Q: What does r2SCAN+rVV10 give for Cd2ZnTe2Se in Cmc21?
A: The volume per atom is 30.1 Å³/atom.

Task: estimate the r2SCAN+rVV10 result for a random alloy of CdSn0.367Si0.633P2 in I-42d.
Answer: volume per atom 22.5 Å³/atom

Task: estimate the r2SCAN+rVV10 result for CuHg2GaSe4 in I-4.
Answer: volume per atom 25.0 Å³/atom

Task: estimate the r2SCAN+rVV10 result for YInSeS in R3m, rhombohedral.
Answer: volume per atom 27.1 Å³/atom

Experimentally, Cu2WO4 (P1) has a volume of 12.58 Å³/atom (diffraction).
Task: estimate the r²SCAN result for Cu2WO4 in P-1.
Answer: volume per atom 12.5 Å³/atom

Experimentally, YNiSn (Pnma) has a volume of 20.23 Å³/atom (diffraction).
Task: estimate the r²SCAN result for the Y-Ni-Sn compound YNiSn in Pnma, orthorhombic.
Answer: volume per atom 20.2 Å³/atom

Q: What does r2SCAN+rVV10 give for the indium tin telluride InSnTe3 in C2/m, monoclinic?
A: The volume per atom is 32.6 Å³/atom.

Experimentally, Co2As (P-62m) has a volume of 12.40 Å³/atom (diffraction).
Q: What does r²SCAN give for the cobalt arsenide Co2As in Amm2, orthorhombic?
A: The volume per atom is 12.1 Å³/atom.

Task: estimate the r2SCAN+rVV10 result for U2O3Br4 in C2/m, monoclinic.
Answer: volume per atom 28.4 Å³/atom

Q: What does r2SCAN+rVV10 give for the Ca-La-Ni compound CaLaNi2 in R3m, rhombohedral?
A: The volume per atom is 25.5 Å³/atom.

As measured, Ti2O3 (R-3c) has a volume of 10.44 Å³/atom (diffraction).
Q: What does r2SCAN+U give for the titanium oxide Ti2O3 in P-1, triclinic?
A: The volume per atom is 10.8 Å³/atom.

Q: What does r2SCAN+rVV10 give for MoO2(NO3)2 in P21/c?
A: The volume per atom is 13.2 Å³/atom.

Task: estimate the r²SCAN result for Zr8ON2 in C2/m, monoclinic.
Answer: volume per atom 17.5 Å³/atom

Measurements on Ca2MnAlO5 (Ima2) find a volume of 11.87 Å³/atom (diffraction).
Task: estimate the r2SCAN+U result for Ca2MnAlO5 in Ima2.
Answer: volume per atom 12.0 Å³/atom

Q: What does r2SCAN+rVV10 give for Cs2Ac2ZrSe6 in C2/m?
A: The volume per atom is 37.6 Å³/atom.

Task: estimate the r2SCAN+rVV10 result for Zr2CBi2 in R-3m, rhombohedral.
Answer: volume per atom 22.6 Å³/atom

Q: What does r2SCAN+rVV10 give for the praseodymium ruthenium bromide Pr6RuBr10 in P-1, triclinic?
A: The volume per atom is 34.2 Å³/atom.

Task: estimate the r²SCAN result for the yttrium bismuth oxide YBiO3 in Pnma, orthorhombic.
Answer: volume per atom 15.1 Å³/atom

Q: What does r2SCAN+rVV10 give for ThTeSeI2 in C2/m, monoclinic?
A: The volume per atom is 38.4 Å³/atom.

Q: What does r2SCAN+rVV10 give for stannite Cu2ZnSiTe4 in I-42m?
A: The volume per atom is 26.2 Å³/atom.

Q: What does r²SCAN give for a random alloy of Cu2ZnSn0.875Ge0.125S4 in Pmn21?
A: The volume per atom is 19.7 Å³/atom.

Task: estimate the r²SCAN result for a random alloy of Ta2Ni0.75Si0.25 in I4/mcm.
Answer: volume per atom 15.6 Å³/atom

Task: estimate the r²SCAN result for a statistically disordered mixed crystal of Cu2HgSiSe3S in Pmn2_1, orthorhombic.
Answer: volume per atom 21.7 Å³/atom

Q: What does r²SCAN give for the Ce-Ag-Au compound CeAgAu in P-6m2, hexagonal?
A: The volume per atom is 23.6 Å³/atom.